First-principles data

formula, symmetry, system, theory, remark, average volume per atom [Å³/atom], observed
Ba₂Mg₂Sb₃, C2/m, +1% uniaxial strain along [001], HSE06, -, 34.5, -
FeCoPtNi, Pmmm, +1% biaxial strain in the (001) plane, PET-OMat-S (machine-learned potential), -, 12.5, -
Mo₃S₃Se₂Te, Cm, -, r²SCAN+D3(BJ), -, 20.0, -
Mn₃Al₅, Cmmm, -1.5% biaxial strain in the (001) plane, PBEsol, -, 13.2, -
Ni₅S, C2/m, -, r²SCAN, -, 10.7, -
LuTi3N4, P63/mmc, -, PBEsol, -, 10.1, -
TaPt2Ni, I4/mmm, +3% uniaxial strain along [001], r²SCAN, -, 14.7, -
orthorhombic CrB, -, -, MS-PBEl, -, 8.2, volume 8.55 Å³/atom (diffraction)
GaBSb₂, P4̄m2, -, PBEsol, -, 22.7, -
CdSn₄Se₅, I4/m, -0.75% biaxial strain in the (001) plane, PET-OMAD-S (machine-learned potential), -, 25.2, -
C₄H₅ClN₂O₄, P2₁/c, -, CHGNet 0.3.0+D3(BJ) (machine-learned potential), -, 10.0, "volume 10.63 Å³/atom (294 K, diffraction)"
ScRuZn5, P4/mmm, +1.2% biaxial strain in the (001) plane, PBEsol, -, 16.4, -
BiSb₃As₄S₄, Cm, -, r²SCAN+D3(BJ), -, 24.8, -
GeNb2C2Sn, I-4m2, -, PET-MAD-S 1.6 (machine-learned potential), doubtful: it relaxed to a cell whose proportions differ from the given one's by over 8%, 17.9, -
PF₃, P6₃, at 1 GPa, rev-vdW-DF2, -, 15.8, -
Cu₂GeTe₃, Imm2, at 2 GPa, r²SCAN, -, 25.9, -
Cu₂Ag₇, P3̄1m, at 12 GPa, HSE06, -, 15.0, -
RuW₃C₂N₂, P3m1, -, PET-OMat-S (machine-learned potential), -, 10.5, -
TiTa3Si2C6, P3m1, -, MACE-MPA-0 (machine-learned potential), -, 12.7, -
NaIn3As2S2, P-4m2, -, BEEF-vdW, -, 29.1, -
ordered Sn₀.₂₅Si₀.₇₅Te₂, C2, -, N12, -, 35.3, -
ZnH₁₂TeO₉, R3, at 3 GPa, HSE06, -, 8.4, -
ZrTi3Te8, R-3m, -, HSE06+D3(BJ), -, 26.3, -
vacancy-ordered double perovskite Rb₂SnCl₆, -, -, PBEsol, -, 28.3, volume 28.94 Å³/atom (diffraction)